At the DFT-r2SCAN level, TiW<sub>4</sub> (I4/m) shows a net magnetization of 0.00 μB/atom.

According to DFT-HSE06, CdTe (Pbca) has a calculated band-gap energy of 1.67 eV. Measurements on CdTe (phase not stated) find a band gap of 1.5 eV (unstressed).

At the DFT-r2SCAN level, La2HfN3 (P4/nmm) shows a bulk modulus B<sub>0</sub> of 131 GPa.

According to DFT-r2SCAN, CuAlSiSe4 (I-4) has a shear modulus of 27 GPa and a Young's modulus of 67 GPa.

According to DFT-r2SCAN, TiCoPtGa (F-43m) has a bulk modulus B<sub>0</sub> of 190 GPa.

According to r2SCAN0, RbCa<sub>23</sub>Zr<sub>3</sub>TaO<sub>32</sub> (Amm2) has a ΔH<sub>f</sub> of -3.27 eV/atom.

At the DFT-r2SCAN level, Mn2Co5Si12 (P4/mmm) shows a bulk modulus B<sub>0</sub> of 179 GPa.

At the DFT-r2SCAN level, Cu<sub>2</sub>WMoO<sub>8</sub> (P1) shows a shear modulus of 55 GPa and a Young's modulus of 143 GPa.

According to r2SCAN+rVV10, Sr7Pb2V2N6 (C2/m) has a ρ of 5.41 g cm⁻³, a formation energy ΔE<sub>cp</sub> relative to the most competing phases of 121 meV per atom, an E<sub>coh</sub> per atom of 4.52 eV/atom and a total DOS at the Fermi energy of 0.28 per eV per atom.

At the DFT-r2SCAN level, Ni<sub>8</sub>Al<sub>2</sub>P (I4/mmm) shows a net magnetization of 0.00 μB/atom.

According to DFT-r2SCAN, H at an interstitial site in LiCaPd (P4/nmm) has a H binding energy (one added atom) of 0.46 eV, a V(host + one H atom) − V(host) of 2.3 Å^3 and a total magnetic moment of the cell with one extra H atom relative to the pristine cell of 0.00 Bohr magnetons.

At the DFT-r2SCAN level, Zr<sub>2</sub>Ge<sub>2</sub>SbTe (P4mm) shows an average surface energy of the equilibrium crystal shape of 0.76 J/m², a fraction of the Wulff shape covered by the predominant {hkl} family of 48 %, a flatness of the equilibrium crystal habit of 2.27, an elongation of the equilibrium crystal habit of 1, a Wulff shape sphericity Ψ of 0.82 and a formation energy of a 5 nm nanoparticle of -0.603 eV/atom.

At the DFT-r2SCAN level, Sc<sub>3</sub>Ni<sub>6</sub>Si<sub>2</sub> (Im-3m) shows a ρ of 6.05 g cm⁻³, a formation energy ΔE<sub>cp</sub> relative to the most competing phases of 15 meV per atom, an E<sub>coh</sub> per atom of 5.17 eV/atom and a total DOS at the Fermi energy of 0.38 per eV per atom.

According to r2SCAN+rVV10, ReSb<sub>5</sub>O<sub>12</sub>(SO<sub>4</sub>)<sub>4</sub> (P-1) has a net magnetization of 0.00 μB/atom.

According to DFT-r2SCAN, MgRh<sub>2</sub>Ga (P4/mmm) has a ΔH<sub>f</sub> of -0.71 eV/atom.

At the DFT-r2SCAN level, the (120) facet of NaSc₇V₇O₂₈(ClO₄) (Fmm2) shows a surface energy σ of 0.68 J/m².

According to DFT-PBEsol, Co<sub>2</sub>BeAl (Fm-3m) has a shear modulus of 120 GPa and a Young's modulus of 300 GPa.

According to r2SCAN+rVV10, Ga<sub>2</sub>Te<sub>3</sub> (P4<sub>2</sub>/mnm) has a V/N of 31.9 Å^3/atom.

According to DFT-r2SCAN, Lu3Ti13C8 (R-3m) has a shear modulus of 73 GPa and a Young's modulus of 183 GPa.

At the HSE06+D3 level, CsK<sub>2</sub>Sb (P-3m1) shows a ΔH<sub>f</sub> of -0.51 eV/atom.

According to r2SCAN+U, LiNbO3-type MgTiO3 (R3c) has a ρ of 3.91 g cm⁻³ and a formation energy ΔE<sub>cp</sub> relative to the most competing phases of 22 meV per atom. In the lab, MgTiO3 (hexagonal, R-3) shows a density of 3.85 g/cm³ (298 K).

At the DFT-r2SCAN level, a MgNi<sub>2</sub>Si<sub>2</sub>(114) slab (I4/mmm) (spin polarisation off) shows a surface energy σ of 1.41 J/m².

At the DFT-r2SCAN level, a Ti<sub>2</sub>CO(001) slab (I4<sub>1</sub>/amd) shows a surface energy σ of 1.77 J/m².

At the r2SCAN+rVV10 level, calcite-type MgCO<sub>3</sub> shows a shear modulus of 74 GPa and a Young's modulus of 185 GPa. Experimentally, MgCO3 (R-3c) has a shear modulus of 69.9 GPa (Brillouin scattering) and a Young's modulus of 169.7 GPa (magnesite).